First-principles data

Within r²SCAN, Au substituting for Ni in rhombohedral Ni3C (1/24 substitution) is found to have a density of states within about 0.4 eV of the Fermi level of 0.538 states/eV per atom. the (100) MnP-type NiSi surface (t_film = 10.4 Å) was studied in PET-OMat-S (machine-learned potential), where its surface energy equals 1.97 J/m². An atomically thin sheet of 1T-PtSe2 (2L) was studied in optB88-vdW, where its calculated band gap equals 0.25 eV. Experimentally, PtSe2 (layered 1T, P-3m1) has a band gap of 0.6 eV (few layers, 2 layers, scanning tunneling spectroscopy). Within SevenNet-l3i5 (machine-learned potential), MnCoCuAl [P4mm] (remark: not the ground state; without LO-TO splitting) is found to have a highest zone-center phonon frequency of 363 cm⁻¹.